| crystal | space group | case | experiment | method | remark | ΔHf [eV atom⁻¹] |
|---|---|---|---|---|---|---|
| zinc blende BP | No. 216 | - | formation enthalpy = -115.5 kJ/mol (298 K, fluorine combustion calorimetry) | PBE+D3(BJ) | doubtful: it includes the strain energy of another functional's geometry | -0.46 |
| tetragonal Sc3In2N5 | No. 139 | - | - | DFT (PBEsol) | doubtful: it includes the strain energy of another functional's geometry | -1.34 |
| trigonal ScInN2 | No. 156 | - | - | DFT (LDA) | - | -1.15 |
| orthorhombic In2TeS | No. 31 | - | - | DFT (PBE) | - | -0.37 |
| monoclinic TaMo2ReS4Te4 | No. 6 | - | - | PBE+D3(BJ) | - | -0.58 |
| rhombohedral Ga2TeSe | No. 160 | two-dimensional structure, 1 layer | - | optB88-vdW | doubtful: it includes the strain energy of another functional's geometry | -0.38 |
| tetragonal RuNiAl2 | No. 123 | - | - | DFT (LDA) | doubtful: it includes the strain energy of another functional's geometry | -0.69 |
| monoclinic Sn4PbGeTe6 | No. 12 | - | - | DFT (PBEsol) | doubtful: it includes the strain energy of another functional's geometry | -0.25 |
| SnPtS2Se2 | P2/m | sheet, 1 layer | - | DFT (LDA) | doubtful: it includes the strain energy of another functional's geometry | -0.42 |
| GaSbTe3 | R3m | - | - | MACE-MPA-0 (machine-learned potential) | doubtful: it includes the strain energy of another functional's geometry | -0.18 |
| orthorhombic Lu3Pt3InSn2 | No. 38 | - | - | DFT (r2SCAN) | - | -1.13 |
| monoclinic CrPSe4 | No. 12 | - | - | DFT (LDA) | doubtful: it includes the strain energy of another functional's geometry | -0.20 |
| Sc2O3 | R-3c | - | Sc2O3 (Ia-3): formation enthalpy = -1918.8 kJ/mol (298 K) | DFT (r2SCAN) | - | -3.84 |
| Sc2Ta2GaAs | F222 | - | - | DFT (r2SCAN) | - | -0.60 |
| rhombohedral TiGePTe2 | No. 160 | two-dimensional structure, 1 layer | - | DFT (LDA) | - | -0.31 |
| tetragonal Ba2HfO4 | No. 139 | - | - | DFT (LDA) | doubtful: it includes the strain energy of another functional's geometry | -3.63 |
| monoclinic AgPtAu | No. 15 | - | - | LAK | doubtful: it includes the strain energy of another functional's geometry | 0.02 |
| SnPtSe4 | - | two-dimensional structure | - | WC | doubtful: it includes the strain energy of another functional's geometry | -0.35 |
| HfZrSeO5 | - | sheet | - | DFT (PBE) | - | -2.27 |
| LaY5Nb2O14 | C2/m | - | - | DFT (PBE) | doubtful: it includes the strain energy of another functional's geometry | -3.35 |
| trigonal Hf3SeS5 | No. 157 | - | - | PET-OMAD-S+D3(BJ) (machine-learned potential) | - | -1.65 |
| triclinic In4B2As5P | No. 1 | - | - | PBE+D4 | doubtful: it includes the strain energy of another functional's geometry | 0.02 |
| Li2ZnCdP2 | P-4m2 | - | - | rSCAN | - | -0.60 |
| monoclinic In2Al3Ga3As8 | No. 5 | - | - | SCAN | doubtful: it includes the strain energy of another functional's geometry | -0.43 |
| InBi | Immm | - | - | MACE-MPA-0 (machine-learned potential) | - | 0.02 |
| triclinic Rb3Ag2AuC6N6 | No. 2 | - | - | revPBE | - | -0.14 |
| hexagonal In2TeSe | No. 186 | - | - | PBEsol+D3 | - | -0.38 |
| cubic Sn2Ta2O7 | No. 227 | - | - | DFT (PBEsol) | - | -2.30 |
| monoclinic In3Ga2N2As3 | No. 8 | - | - | MACE-MPA-0 (machine-learned potential) | - | -0.09 |
| orthorhombic PtPdSi2 | No. 26 | - | - | DFT (PBE) | - | -0.60 |
| monoclinic Pd2Au3Ag | No. 12 | - | - | r2SCAN+rVV10 | doubtful: it includes the strain energy of another functional's geometry | -0.09 |
| TaNb3N4 | Imm2 | - | - | SevenNet-0 (machine-learned potential) | - | -1.03 |